First-principles data

| formula | space group | case | measured | functional | remark | net spin moment [μB per atom] |
|---|---|---|---|---|---|---|
| Heusler MnFe2Si | - | (110) surface plane, 7.7 Å film | - | LDA | - | 0.51 |
| MoNiSi | F-43m, no. 216 | - | - | PBE | - | 0.53 |
| Mn2AsPS6 | - | isolated sheet | - | r2SCAN | doubtful: the result may owe much to the strain of another method's geometry | 0.80 |
| CrSiTe3 | R-3 | - | saturation moment per atom 0.56 μB (single crystal, 2 K, vibrating sample magnetometry) | WC | - | 0.60 |
| NiCu | P-6m2 | (11-20) surface, 7.4 Å film | - | PBEsol | - | 0.19 |
| Fe3CoPdNi | Amm2 | (010) surface, 5.5 Å film | - | r2SCAN | - | 2.01 |
| Cr3S4 | C2/m, no. 12 | (001) surface plane, 10.4 Å film | - | PBEsol | not the ground state | 1.13 |
| NiFe2Co | P-6m2, no. 187 | - | - | PBE | - | 1.79 |
| Co | - | (001) surface slab, about 12 Å thick | - | PW91 | - | 1.68 |
| α-Fe | - | (110) surface plane, 8.0 Å film | - | BLYP | - | 2.62 |
| TiCoNiAl | P4mm, no. 99 | - | - | PBE | - | 0.21 |
| CrTiHfN3 | Imm2, no. 44 | (010) surface plane, 6.5 Å film | - | optB88-vdW | - | 0.41 |
| FeNi2 | I4/mmm, no. 139 | (100) surface plane, 6.3 Å film | - | r2SCAN | - | 1.53 |
| α-TiCl3 | - | - | - | r2SCAN | - | 0.25 |
| MnS | Fm-3m, no. 225 | (110) surface plane, 8.5 Å film | - | PBEsol | - | 1.92 |
| PtAl | - | (110) surface slab, about 13 Å thick, with Mn for the outermost Al | - | PBE+rVV10L | - | 0.70 |
| Fe3Ga | - | (111) surface slab, about 8 Å thick, with Mn for the outermost Fe | - | r2SCAN+rVV10 | - | 2.36 |
| Fe3Co2 | Fmmm, no. 69 | - | - | PBEsol | doubtful | 1.62 |
| IrCo2Ni | Pmmm, no. 47 | (110) surface plane, 4.2 Å film | - | r2SCAN | not the ground state | 1.48 |
| CeB6 | Pm-3m | - | - | r2SCAN | - | 0.14 |
| B2 FeAl | - | (110) surface plane, 8.2 Å film | - | optB86b-vdW | - | 0.70 |
| CsCrS2 | R-3m | (11-20) surface, 3.7 Å film | - | r2SCAN | - | 0.75 |
| B2 MnPd | Pm-3m, no. 221 | (110) surface plane, 8.7 Å film | - | LDA (VWN) | not the ground state | 2.22 |
| L12 FePd3 | - | (111) surface plane, 6.7 Å film | - | PBE | - | 1.04 |
| TiVO4 | I-4m2, no. 119 | (100) surface plane, 5.6 Å film | - | PBE | - | 0.13 |
| CoNi6 | C2/m | (100) surface, 9.9 Å film | - | PBEsol | - | 0.81 |
| CoCu | P4/mmm, no. 123 | - | - | WC | - | 0.84 |
| Ni2Cu3 | C2/m, no. 12 | (100) surface plane, 3.6 Å film | - | PBEsol | - | 0.19 |
| MoW2Fe3Ge2 | Pmmm, no. 47 | - | - | PBE | - | 0.81 |
| Mn2VPO7 | Cm, no. 8 | - | - | WC | - | 0.91 |
| SrFe2As2 | I4/mmm, no. 139 | (101) surface plane, 7.5 Å film | - | LDA | - | 0.60 |
| rock-salt GdS | - | (110) surface plane, 5.9 Å film | - | r2SCAN | not the ground state | 3.72 |